crystal; symmetry; functional; volume per atom [Å³/atom]; experiment
t-barium tin tetrafluoride; -; SevenNet-0+D3(BJ) (machine-learned potential); 17.5; -
WTiO4; Pmma; WC; 11.3; -
hexagonal AgCo; P-6m2; EAM (force field); 14.3; -
orthorhombic In2AgCuS4; Ama2; DFT (PBEsol); 22.3; -
trigonal AlMoTiC; P-3m1; PET-MAD-S 1.6 (machine-learned potential); 13.6; -
rutile vanadium(IV) oxide; -; DFT (PBEsol); 9.6; volume = 9.77 Å³/atom (diffraction)
CuPt-ordered In0.5Ga0.5As; -; MACE-MPA-0 (machine-learned potential); 26.8; -
monoclinic GaAlIn3Sc2YN8; Cm; DFT-LDA; 11.3; -
orthorhombic Ni2RuSi6; Immm; DFT (PBE); 13.9; -
karrooite (magnesium dititanate); -; MACE-MPA-0+D3(BJ) (machine-learned potential); 11.5; volume = 11.37 Å³/atom (diffraction)
rhombohedral CsKH6SnO6; R3; MACE-MPA-0 (machine-learned potential); 12.6; -
TiMoGe2Si2; C2; DFT (PBE); 14.8; -
cubic MgO (magnesium monoxide); F-43m; r2SCAN meta-GGA; 11.8; MgO (Fm-3m): volume = 9.34 Å³/atom (296 K, diffraction)
rhombohedral Al4Ag3; R3m; DFT (PBEsol); 16.3; -
AgTaO3; R-3c; r2SCAN meta-GGA; 12.1; AgTaO3 (R3c): volume = 12.10 Å³/atom (diffraction)
Ge2SnN4; R3m; PET-OMat-S (machine-learned potential); 11.4; -